According to PET-MAD-S 1.6 (machine-learned potential), GaInAsSb [#156] has a V/N of 28.7 Å3/atom. At the GFN1-xTB (tight binding) level, In3Al4P7 [#160] shows a V/N of 23.5 Å3/atom. At the SevenNet-l3i5+D3(BJ) (machine-learned potential) level, BiRhI6 [#5] (uniaxially strained by -0.75% along [100]) shows a V/N of 37.1 Å3/atom. At the EAM (force field) level, WPt2 [#71] shows a V/N of 16.1 Å3/atom. According to rSCAN, TiV2Mo [#216] has a V/N of 14.5 Å3/atom. At the OFR2 level, Ti3Pt2Au [#123] shows a V/N of 15.8 Å3/atom. At the HSE12s level, MoRuIrO6 [#156] (ε_biax = -1% in the (0001) plane) shows a V/N of 9.3 Å3/atom. At the PBEsol level, ordered Si0.1Ge0.9 [#119] (uniaxially strained by +0.8% along [110]) shows a V/N of 22.6 Å3/atom. At the PBEsol level, VTa4HfC6 [#164] shows a V/N of 10.8 Å3/atom. According to SCAN+rVV10, NaCdAs [#216] has a V/N of 22.9 Å3/atom. When NaCdAs (Pnma) is measured, the volume is 22.71 Å³/atom (diffraction). According to BEEF-vdW, hafnium dichloride [#160] has a V/N of 22.1 Å3/atom. According to r2SCAN, BaPdInGa [#160] has a V/N of 27.0 Å3/atom. At the r²SCAN+rVV10 level, Hf2PtSSe5 [P3m1] shows a V/N of 23.7 Å3/atom. At the r2SCAN level, MgAlNS [#123] shows a V/N of 12.7 Å3/atom. According to r2SCAN, La2RhZnC [#123] has a V/N of 22.2 Å3/atom. At the HSE06 level, ordered Mg0.25Cd0.75O [#47] shows a V/N of 12.2 Å3/atom.